DFT results

As measured, Pb2(BO3)F (P63/m) has a volume of 15.75 Å³/atom (296 K, diffraction). Within DFT (r2SCAN), Pb2(BO3)F in P63/m is found to have an atomic volume of 16.1 Å³ per atom.

K3CeNp2Te6 (potassium cerium neptunium telluride) in C2/m, no. 12 was studied in r2SCAN+rVV10, where its saturation magnetization equals 0.24 T.

Sr6In2Ga in Fmmm was studied in DFT (r2SCAN), where its DOS at the Fermi level equals 0.74 per eV per atom.

Pb2ZnSi2O7 in P-421m was studied in DFT (r2SCAN), where its effective mass of holes in the a–b plane equals 2.9 mₑ and its mh* (∥ c) equals 9.0 mₑ.

Within DFT (r2SCAN), Y3CSb in Cmmm, no. 65 is found to have a lightness in the CIE L*a*b* color space of 67, a CIELAB a* of 1, a b* (CIELAB color) of 0.00 and a chroma C* of 1.

Within DFT (r2SCAN), Mg5In2Ga2 in Cmce is found to have a small-sphere absorption in water over the 400–700 nm range of 8.6 μm²/μm³ and a small-sphere absorption in water over the 700–1350 nm range of 2.1 μm²/μm³.

CaVSb3 in Pbcm was studied in r2SCAN+rVV10, where its magnitude of CQ(V) equals 1.53 MHz and its V NQR frequency ν_NQR (highest line) equals 0.328 MHz.

Within DFT (r2SCAN), TiTaS3 (titanium tantalum sulfide) in P2_1/m, no. 11 is found to have a ρ × λ (worst axis) of 37.1 ×10⁻¹⁶ Ω m².

Within r2SCAN+rVV10, TlAsBr4 in C2/c is found to have an energy above the convex hull of 34 meV per atom, a cohesive energy Ec of 2.50 eV per atom, a ρ of 5.11 g/cm3 and a formation energy with SOC of -0.577 eV per atom.

Y6Mg23Sb (yttrium magnesium antimonide) in Fm-3m, no. 225 was studied in DFT (r2SCAN), where its real dielectric function ε1(633 nm) equals -8.9 and its imaginary dielectric function ε2(633 nm) equals 21.

the Mg-Pt-Ag-Zn compound MgPtAgZn in F-43m, no. 216 was studied in DFT (r2SCAN), where its per-atom electron population of the occupied Pt(5d) states equals 9.4, its Pt 5d-band center vs. EF (occupied states) equals -3.22 eV, its per-atom electron population of the occupied Ag(4d) states equals 9.9, its Ag 4d-band center vs. EF (occupied states) equals -5.48 eV, its per-atom electron population of the occupied Zn(3d) states equals 10 and its Zn 3d-band center vs. EF (occupied states) equals -7.54 eV.

the Y-Ag-Zn compound Y3Ag2Zn2 in C2/m, no. 12 was studied in DFT (r2SCAN), where its width of the hyperbolic frequency range equals 0.00 eV and its mean imaginary part of the interband dielectric function from 800 to 2500 nm equals 39.